DFT results

trigonal TaNbC (tantalum niobium carbide) in P3m1, P3m1 configuration, 10% heteroatomic pairs by DFT-PBEsol (remark: doubtful: it includes the strain energy of another functional's geometry) -> energy relative to the P3m1 ordering with 40% unlike pairs 1.942 meV per atom
trigonal Ag-Ni-Sn compound AgNiSn<sub>2</sub> in P-3m1 by SevenNet-0 (machine-learned potential) (remark: without LO-TO splitting) -> maximum zone-center phonon frequency (no LO-TO splitting) 181 cm^-1
tetragonal Sc-Ti-Cu compound ScTiCu<sub>2</sub> in P4/mmm, (001)-plane biaxial strain: -3.6% by DFT (LDA) -> net magnetic moment μ 0.1 μ_B/atom
rhombohedral In<sub>2</sub>Al<sub>3</sub>N<sub>5</sub> (indium aluminum nitride) in R3m, (0001)-plane biaxial strain: -1% by DFT-PBEsol -> atomic volume 12 Å³ per atom
tetragonal Nb<sub>2</sub>Se<sub>5</sub> (niobium selenide) in I4/mmm, pressurized to 6 GPa by DFT-PBEsol -> atomic volume 24 Å³ per atom
orthorhombic Sr-Ru-Pt compound SrRuPt in Imma by DFT-PBEsol -> crystallographic density D<sub>x</sub> 11.23 g/cm3, nearest-neighbor distance averaged over all atoms 2.779 Å, a-axis lattice constant 5.044 Å, unit-cell edge length b 5.558 Å, c 8.100 Å, ⟨d<sub>NN</sub>⟩ (Ru site, 6-fold coordination) 2.681 Å
Pb2TiTaO6 in P4/mmm, +0.5% uniaxial strain along [100] by TPSS -> theoretical bandgap 0.0 eV
tetragonal Fe-Pt-Ni compound Fe<sub>2</sub>PtNi<sub>5</sub> in P4/mmm, under uniaxial strain of +1% in the [001] direction by DFT-PBE -> mean density of states in a window of roughly ±0.2 eV centred on E<sub>F</sub> 0.741 states/eV per atom, spin polarization near the Fermi level -59.80 %, largest single-site spin moment (m<sub>max</sub>) 3.027 μB
rhombohedral GaInN<sub>2</sub> (gallium indium nitride) in R-3m, (0001)-plane biaxial strain: -2.4% by PET-MAD-S 1.6 (machine-learned potential) -> E<sub>strain</sub> 20.87 meV per atom, average in-plane stress (σ<sub>xx</sub> + σ<sub>yy</sub>)/2 (tensile > 0) -13.21 GPa
monoclinic TaWNbAsP<sub>2</sub> in Cm by DFT-PBE -> theoretical bandgap 0.0 eV
L12 PdCu<sub>3</sub> by DFT-r2SCAN -> atomic volume 12 Å³ per atom [measured: volume 12.56 Å³/atom (diffraction)]
tetragonal manganese monotelluride in I-4m2 by DFT-PBE -> net magnetic moment μ 0.0 μ_B/atom
orthorhombic Na<sub>12</sub>Hg<sub>2</sub>CuAgO<sub>8</sub> in Amm2 by DFT-PBE -> crystallographic density D<sub>x</sub> 3.615 g/cm3, nearest-neighbor distance averaged over all atoms 2.201 Å, a-axis lattice constant 4.579 Å, unit-cell edge length b 13.81 Å, c 14.19 Å, ⟨d<sub>NN</sub>⟩ (Hg site, 2-fold coordination) 2.267 Å
Ti4HfCN4 in R3m, -2.25% biaxial strain in the (0001) plane, other dimensions held by AM05 -> theoretical bandgap 0.0 eV
monoclinic tin(IV) oxide in C2/m by MACE-MPA-0 (machine-learned potential) -> atomic volume 14 Å³ per atom [measured: SnO2 (P42/mnm): volume 11.92 Å³/atom (diffraction)]
delta-tungsten mononitride in P-6m2, (0001)-plane biaxial strain: -1.5% by DFT-PBEsol (remark: without LO-TO splitting) -> maximum zone-center phonon frequency (no LO-TO splitting) 497 cm^-1
trigonal Pt-Cu compound PtCu<sub>2</sub> in P-3m1 by DFT-PBEsol -> mean density of states in a window of roughly ±0.2 eV centred on E<sub>F</sub> 0.375 states/eV per atom, mean Fermi velocity ⟨v<sub>F</sub>⟩ 7.985 10⁵ m/s
HfZrN<sub>2</sub>Cl<sub>2</sub>, 2D sheet by DFT-HSE06 (remark: doubtful) -> E<sub>vac</sub> − E<sub>CBM</sub> 4.2 eV
monoclinic SnMoS<sub>4</sub> (tin molybdenum sulfide) in P2/m by MS2 -> mean density of states in a window of roughly ±0.2 eV centred on E<sub>F</sub> 0.384 states/eV per atom
trigonal Zn<sub>8</sub>S<sub>5</sub>Se<sub>3</sub> in P3m1 by DFT (LDA) -> theoretical E<sub>g</sub> (direct) 1.254 eV
monoclinic GeSi<sub>2</sub>O<sub>6</sub> in C2, (100)-plane biaxial strain: -2.25% by rigid-ion Morse (force field) -> E<sub>strain</sub> 2.981 meV per atom, average in-plane stress (σ<sub>xx</sub> + σ<sub>yy</sub>)/2 (tensile > 0) -1.618 GPa
monoclinic WSiC<sub>2</sub> in Pm by DFT-r2SCAN (remark: doubtful: it includes the strain energy of another functional's geometry) -> formation enthalpy 0.2 eV/atom
rhombohedral ScInO<sub>3</sub> (scandium indium oxide) in R32, pressurized to 8 GPa by DFT-PBEsol -> a-axis lattice constant 5.341 Å, c 14.15 Å, crystallographic density D<sub>x</sub> 5.922 g/cm3, nearest-neighbor distance averaged over all atoms 2.064 Å, smallest first-neighbour distance of scandium 2.039 Å, maximum distance from Sc to its first-shell neighbors 2.155 Å
cubic Cr-Ga compound CrGa<sub>4</sub> in Im-3m by DFT (LDA) -> atomic volume 17 Å³ per atom